{"compound": "LuYO2(O2)", "space_group": "Cm", "method": "an estimate of Ce³⁺'s light (r²SCAN+U ΔSCF and a learned potential's force constants)", "estimated ΔE_Stokes(Ce³⁺) [eV]": 0.44, "est. emission FWHM per band (Ce³⁺ doublet, 300 K) [meV]": 305}
{"compound": "tungsten sulfide selenide", "space_group": "P-3m1", "method": "r²SCAN+rVV10", "V/N [A^3/atom]": 19.4}